Computed values

At the HSE06 hybrid DFT level, Co2Cu3Fe3 [Pm] shows a computed Eg of 0.00 eV.
At the HSEsol level, Be2Hg2SeTe3 [P3m1] (ε_biax = +2.4% in the (10-10) plane, all other strains zero) shows a computed Eg of 0.17 eV.
According to LC-ωPBE, NaHO [P4/nmm] has a computed Eg of 10.82 eV.
At the rSCAN level, ZrTiTe4 [P2/m] shows a computed Eg of 0.00 eV.
According to vdW-DF3-opt1, Al4Co3Ni [P4/mmm] has a computed Eg of 0.00 eV.
According to HSE06 hybrid DFT, Si4V [Im-3m] has a computed Eg of 0.00 eV.
According to HSE06 hybrid DFT, C2In2VZr3 [P3m1] has a computed Eg of 0.00 eV.
At the MS-PBEl level, Co5Ga2Mn [I4/mmm] shows a computed Eg of 0.00 eV.
According to HSE06+D3, CH4N2Se [P-421m] (+1% biaxial strain in the (001) plane) has a computed Eg of 4.52 eV.
At the DD-RSH-CAM level, CO2 [P4_2/mnm] (external pressure of 1 GPa) shows a computed Eg of 12.18 eV.
At the HSE06 hybrid DFT level, Cu2O5Sc2Se2Sr3 [I4/mmm] shows a computed Eg of 2.79 eV. In the lab, Cu2O5Sc2Se2Sr3 (I4/mmm) shows a band gap of 2.9 eV.
At the HSE06 hybrid DFT level, TiPd2 [I4/mmm] (+3% uniaxial strain along [100]) shows a computed Eg of 0.00 eV.
At the LAK level, CrCo3 [Pm-3m] shows a computed Eg of 0.00 eV.
According to r²SCAN0, C6FeP6Si2 [P-31m] has a computed Eg of 1.42 eV.
According to HSE06 hybrid DFT, CrF2MnO2 [Cmmm] (remark: doubtful) has a computed Eg of 1.49 eV.
At the DFT (PBEsol) level, Ag5Mg4Zr [P4/mmm] (ε_biax = +1% in the (110) plane, all other strains zero) shows a computed Eg of 0.00 eV.